DFT results

## Co₄IrMg₇ (space group Cm)
DFT-PBE results
E_f: 0.1 eV atom⁻¹

## TaSiC₂ (space group P3m1)
PET-OMat-S (machine-learned potential) results
lowest zone-centre optic mode frequency (negative when imaginary): 132.6 cm^-1

## Co (space group Im-3m)
DFT-PBEsol results
DOS within ~0.2 eV of E_F: 1.526 states/eV per atom
⟨v_F⟩: 3.140 10⁵ m/s
electron spin polarization in an energy window around E_F: -80.19 %
highest spin magnetic moment among all atomic sites: 1.790 μB
experiment: Co (Im-3m): ordered moment 1.7 μB (film, for Co)

## ordered Ta₀.₂Nb₀.₈C (space group R3̄m), +4.5% biaxial strain in the (0001) plane
DFT-PBEsol results
remark: doubtful: the k-mesh, or the interpolation on it, may be too coarse
DOS within ~0.2 eV of E_F: 0.413 states/eV per atom

## TaNbC2 (space group P-6m2), +3% uniaxial strain along [11-20]
DFT-PBEsol results
DOS within ~0.2 eV of E_F: 0.442 states/eV per atom
⟨v_F⟩: 5.984 10⁵ m/s
uniaxial stress σ (positive in tension): 2.307 GPa

## ordered ZnSe₀.₅Te₀.₅ (space group P3m1)
DFT-PBEsol results
elastic stiffness coefficient c13: 32.39 GPa
elastic stiffness coefficient c33: 110.4 GPa
elastic stiffness coefficient c44: 20.81 GPa
ν_H: 0.305
polycrystalline P-wave velocity: 4.012 km s⁻¹
S-wave velocity of the polycrystalline material: 2.124 km s⁻¹

## ordered K₀.₇₅Rb₀.₂₅F (space group Cmmm)
PET-MAD-S 1.6 (machine-learned potential) results
Hill shear modulus: 18.98 GPa
Hill Young's modulus E_H: 48.11 GPa

## MoSeTe, nanosheet, +1.2% biaxial strain in its plane
HSEsol results
remark: doubtful
ionisation energy: 6.0 eV

## sodium iron arsenide (space group P4/nmm), -2% uniaxial strain along [001]
DFT-PBE results
remark: doubtful
DOS within ~0.2 eV of E_F: 0.496 states/eV per atom
total energy per atom referenced to zero strain: 1.138 meV/atom
uniaxial stress σ (positive in tension): -0.965 GPa

## SnGeO4, sheet, -1.6% uniaxial strain along a shortest lattice vector
DFT-PBEsol results
lateral strain ε_lat (in-plane): 0.446 %

## Hf₂ScKO₆ (space group Pmm2), on the lattice of KScTi2O6
LAK results
conduction-band effective mass: 0.91 m0

## ordered Sc₀.₇₅Al₀.₂₅N (space group C2/m)
MACE-MPA-0 (machine-learned potential) results
mean atomic volume: 11 Å³ per atom

## ordered Hg₀.₂₅Zn₀.₇₅O (space group P3m1)
MACE-MPA-0 (machine-learned potential) results
bulk elastic modulus: 108 GPa

## SnTiBa₂O₆ (space group Fm3̄m), +1.2% biaxial strain in the (001) plane
DFT-PBEsol results
mean atomic volume: 13 Å³ per atom

## ordered AgAl₀.₅Ga₀.₅Se₂ (space group Aem2)
SevenNet-l3i5 (machine-learned potential) results
bulk elastic modulus: 48 GPa

## FeNi (space group Pm3̄m)
LAK results
DOS within ~0.2 eV of E_F: 1.439 states/eV per atom
⟨v_F⟩: 2.870 10⁵ m/s
electron spin polarization in an energy window around E_F: -80.56 %
highest spin magnetic moment among all atomic sites: 3.246 μB
experiment: Fe0.5Ni0.5 (alloy, Fm-3m): ordered moment 2.6 μB (for Fe, neutron diffraction and magnetometry)

## CdPbSSe (space group R3m), at 4 GPa
LDA (VWN) results
calculated bandgap energy: 0.3 eV

## Pr2O3 (space group P-3m1), -1% uniaxial strain along [0001]
DFT-PBEsol results
cell length a: 3.790 angstrom
c: 5.799 angstrom
density: 7.592 g/cm³
nearest-neighbor distance averaged over all atoms: 2.344 angstrom
shortest center-to-vertex distance in the O coordination polyhedron: 2.280 angstrom
distance from oxygen to the furthest atom in its first coordination sphere: 2.599 angstrom
experiment: unstrained Pr2O3 (hexagonal La2O3 type, P-3m1): a = 3.851, c = 5.996 Å; unstrained Pr2O3 (hexagonal, P-3m1): density 7.07 g/cm³ (printed as relative density)

## γ-copper iodide
PET-OMat-S (machine-learned potential) results
bulk elastic modulus: 41 GPa
experiment: bulk modulus 35.5 GPa

## In₄BaSi₃ (space group P4/mmm)
DFT (LDA) results
mean atomic volume: 24 Å³ per atom

## ordered In₀.₇₅Ga₀.₂₅P₀.₅As₀.₅ (space group Pm)
DFT-PBEsol results
calculated bandgap energy: 0.0 eV

## ordered Cd₀.₅Zn₀.₅S (space group P3m1), on the lattice of CdZnSe2
PBE0 results
calculated smallest valence-to-conduction band gap at the same k-point: 2.577 eV

## wurtzite LiF (space group P63mc)
WC results
calculated bandgap energy: 7.7 eV
experiment: LiF (Fm-3m): band gap 14.2 eV (single crystal, direct)

## TaSSe (space group P6₃mc)
optB88-vdW results
DOS within ~0.2 eV of E_F: 0.824 states/eV per atom

## Ga₂La (space group P6/mmm)
DFT-r2SCAN results
DOS within ~0.2 eV of E_F: 0.448 states/eV per atom
⟨v_F⟩: 5.201 10⁵ m/s

## O1-NiO2 (space group P-3m1), +1% biaxial strain in the (0001) plane, other dimensions held
PET-MAD-S 1.6+D3(BJ) (machine-learned potential) results
total energy per atom referenced to zero strain: 2.830 meV/atom
direction-averaged in-plane stress σ_ip (positive for tension): 4.327 GPa

## BiZnCu₆ (space group Pmm2), +1% biaxial strain in the (010) plane
DFT-PBE results
DOS within ~0.2 eV of E_F: 0.295 states/eV per atom
total energy per atom referenced to zero strain: 0.514 meV/atom
direction-averaged in-plane stress σ_ip (positive for tension): 0.776 GPa

## wurtzite InN (space group P63mc)
LAK results
remark: without LO-TO splitting
highest-frequency Γ mode without LO–TO splitting: 565 cm^-1
experiment: InN (F-43m): highest zone-centre phonon 457 cm⁻¹ (film, Raman scattering)

## TaPb₂ScO₆ (space group Amm2)
rev-vdW-DF2 results
remark: doubtful: it includes the strain energy of another functional's geometry
E_f: -2.6 eV atom⁻¹

## ScAuO₂ (space group P6₃/mmc), -1.5% biaxial strain in the (0001) plane
PET-OMat-S (machine-learned potential) results
mean atomic volume: 14 Å³ per atom

## bismuth(III) telluride (space group R3̄m), -1.5% biaxial strain in the (0001) plane
r2SCAN+rVV10 results
calculated bandgap energy: 0.5 eV
experiment: unstrained Bi2Te3 (rhombohedral, R-3m): band gap 0.14 eV

## Ni₃AsF₁₂ (space group Im3̄m)
DFT-r2SCAN results
highest spin magnetic moment among all atomic sites: 1.580 μB